First-principles data

PBE+D3(BJ) run on Sn3S4Se2 (space group Cm) finished: density = 5.049 g/cm³, mean distance to the nearest neighbour = 2.610 Å, lattice constant a = 13.40 Å, lattice constant b = 3.722 Å, lattice constant c = 8.714 Å, β of the conventional cell = 103.7 °
DFT (PBEsol) run on Pb2TiHfO6 (space group P4/mmm) (remark: doubtful) finished: density = 9.410 g/cm³
DFT (PBEsol) run on TiAl3-type Pd3In, relaxed from I4/mmm polymorph 2 finished: density = 11.52 g/cm³, mean distance to the nearest neighbour = 2.772 Å, lattice constant a = 4.090 Å, lattice constant c = 7.484 Å, shortest distance from Pd to another atom = 2.772 Å [measured: a = 4.1, c = 7.476 Å]
DFT (PBEsol) run on Cd3SSe2 (space group Immm) finished: density = 6.844 g/cm³, mean distance to the nearest neighbour = 2.740 Å, lattice constant a = 3.909 Å, lattice constant b = 5.556 Å, lattice constant c = 11.78 Å, mean distance from the Cd site to its 6 nearest neighbours = 2.774 Å
DFT (PBEsol) run on HgFe2S4 (space group Fd-3m) finished: density = 6.217 g/cm³, mean distance to the nearest neighbour = 2.295 Å, lattice constant a = 9.800 Å, mean distance from the Fe site to its 6 nearest neighbours = 2.265 Å
DFT (PBEsol) run on Ta3Al3C5 (space group P63/mmc) finished: density = 9.347 g/cm³, mean distance to the nearest neighbour = 2.082 Å, lattice constant a = 3.243 Å, lattice constant c = 26.68 Å, mean distance from the Ta site to its 6 nearest neighbours = 2.284 Å
DFT (PBEsol) run on MoRu (space group P4/mmm) finished: density = 11.40 g/cm³, mean distance to the nearest neighbour = 2.719 Å, lattice constant a = 2.744 Å, lattice constant c = 3.808 Å, mean distance from the Mo site to its 14 nearest neighbours = 2.882 Å
DFT (PBEsol) run on MoNb7N8 (space group Pmmm) finished: density = 8.553 g/cm³, mean distance to the nearest neighbour = 2.176 Å, lattice constant a = 3.093 Å, lattice constant b = 6.163 Å, lattice constant c = 8.743 Å, mean distance from the Mo site to its 6 nearest neighbours = 2.176 Å
DFT (PBEsol) run on bismuth iron oxide (space group R3m) finished: density = 8.889 g/cm³, mean distance to the nearest neighbour = 1.988 Å, lattice constant a = 5.426 Å, lattice constant c = 6.874 Å, shortest distance from Bi to another atom = 2.274 Å [measured: BiFeO3 (R3c): density = 8.37 g/cm³]
DFT (PBEsol) run on CsLuHf2O6 (space group Pmm2) finished: density = 8.577 g/cm³, mean distance to the nearest neighbour = 2.093 Å, lattice constant a = 3.684 Å, lattice constant b = 7.892 Å, lattice constant c = 5.066 Å, mean distance from the Cs site to its 20 nearest neighbours = 3.413 Å
DFT (PBEsol) run on MoCoNiSi6 (space group I4mm) finished: density = 5.178 g/cm³, mean distance to the nearest neighbour = 2.320 Å, lattice constant a = 3.616 Å, lattice constant c = 18.74 Å, mean distance from the Mo site to its 8 nearest neighbours = 2.588 Å
DFT (PBEsol) run on CdMnZnSe3 (space group Imm2) (remark: not the ground state) finished: density = 5.211 g/cm³, mean distance to the nearest neighbour = 2.503 Å, lattice constant a = 4.121 Å, lattice constant b = 4.129 Å, lattice constant c = 17.59 Å, mean distance from the Se site to its 4 nearest neighbours = 2.532 Å
DFT (PBE) run on CdMn2SnO6 (space group R3) finished: density = 6.126 g/cm³, mean distance to the nearest neighbour = 2.035 Å, lattice constant a = 5.371 Å, lattice constant c = 14.23 Å, mean distance from the Cd site to its 6 nearest neighbours = 2.373 Å
DFT (PBE) run on MnCdSeTe (space group P3m1) finished: density = 6.405 g/cm³, mean distance to the nearest neighbour = 2.831 Å, lattice constant a = 4.078 Å, lattice constant c = 6.729 Å, mean distance from the Cd site to its 7 nearest neighbours = 2.999 Å
DFT (r2SCAN) run on SiPdGe (space group P4/nmm) finished: density = 7.017 g/cm³, mean distance to the nearest neighbour = 2.544 Å, lattice constant a = 3.666 Å, lattice constant c = 7.293 Å, mean distance from the Si site to its 12 nearest neighbours = 2.846 Å
DFT (PBE) run on CdHgBe2S4 (space group P3m1) finished: density = 4.792 g/cm³, mean distance to the nearest neighbour = 2.222 Å, lattice constant a = 3.770 Å, lattice constant c = 12.93 Å, mean distance from the Be site to its 4 nearest neighbours = 2.216 Å
DFT (PBEsol) run on zinc-blende tin monocarbide finished: density = 6.832 g/cm³, mean distance to the nearest neighbour = 2.177 Å, lattice constant a = 5.028 Å, mean distance from the Sn site to its 4 nearest neighbours = 2.177 Å
DFT (PBEsol) run on elemental bismuth (space group I41/amd) finished: density = 10.72 g/cm³, mean distance to the nearest neighbour = 3.241 Å, lattice constant a = 6.270 Å, lattice constant c = 3.293 Å, mean distance from the Bi site to its 6 nearest neighbours = 3.259 Å [measured: Bi (A7, R-3m): density = 9.8 g/cm³ (293 K)]
PBE+D3(BJ) run on magnesium metastannate (space group P4mm) finished: density = 4.564 g/cm³, mean distance to the nearest neighbour = 2.013 Å, lattice constant a = 3.734 Å, lattice constant c = 4.984 Å, mean distance from the Sn site to its 5 nearest neighbours = 2.027 Å
DFT (PBEsol) run on IrCu (space group P63/mmc) finished: density = 16.36 g/cm³, mean distance to the nearest neighbour = 2.617 Å, lattice constant a = 2.660 Å, lattice constant c = 8.474 Å, mean distance from the Ir site to its 12 nearest neighbours = 2.638 Å
DFT (PBEsol) run on NbTiO4 (space group Cmmm) finished: density = 5.143 g/cm³, mean distance to the nearest neighbour = 1.981 Å, lattice constant a = 6.623 Å, lattice constant b = 6.761 Å, lattice constant c = 2.953 Å, shortest distance from Nb to another atom = 2.010 Å
r2SCAN+D3(BJ) run on NbW3S8 (space group Pm) finished: density = 6.729 g/cm³, mean distance to the nearest neighbour = 2.417 Å, lattice constant a = 5.760 Å, lattice constant b = 3.250 Å, lattice constant c = 11.94 Å, β of the conventional cell = 95.79 °
DFT (PBE) run on Ge3Hf3N8 (space group Imm2) finished: density = 8.394 g/cm³, mean distance to the nearest neighbour = 1.982 Å, lattice constant a = 6.002 Å, lattice constant b = 6.275 Å, lattice constant c = 9.091 Å, mean distance from the Hf site to its first shell of neighbours = 2.149 Å
DFT (PBEsol) run on TaVO5 (space group P4/nmm) finished: density = 5.668 g/cm³, mean distance to the nearest neighbour = 1.739 Å, lattice constant a = 6.789 Å, lattice constant c = 3.965 Å, mean distance from the V site to its 6 nearest neighbours = 2.250 Å